Simulation summary

Crystal; Symmetry; Method; Result; experiment
cubic Be1 O1; Pm-3n, No. 223; PBE0; calculated smallest direct gap 7.818 eV; Be1 O1 (wurtzite, P63mc): band gap = 10.6 eV
trigonal As2 Cu2 Mg1 Sr1; P-3m1, No. 164; PET-OMat-S (machine-learned potential); lowest optical phonon at the zone centre (negative if imaginary) 64.94 cm⁻¹; -
monoclinic Br6 Tl2 Zr1; C2/m, No. 12; MVS; mean electron mass 1.69 electron masses; -
tetragonal Ge1 Mg1 N2; I-42d, No. 122; PET-OMAD-S (machine-learned potential); energy of formation -0.7 eV per atom; -